DFT results

HSE06@PBE run on β-NOTa (010), film thickness 7.6 Å finished: calculated band gap = 1.80 eV; vs expt.: bulk NOTa (P21/c): band gap = 2.25 eV (powder, optical)
PBEsol run on ZrNb2 (Fmmm), (010) surface, 14.8 Å film finished: calculated band gap = 0.00 eV
r²SCAN+D3(BJ) run on AlInO4Zn (11-20) (R3m), film thickness 8.2 Å finished: calculated band gap = 2.28 eV
TPSS run on AsGa2P, slab cut parallel to the (100) plane, ~8 Å slab cut parallel to {11-20} of the hexagonal parent structure, with N occupying the outermost As sites finished: calculated band gap = 1.47 eV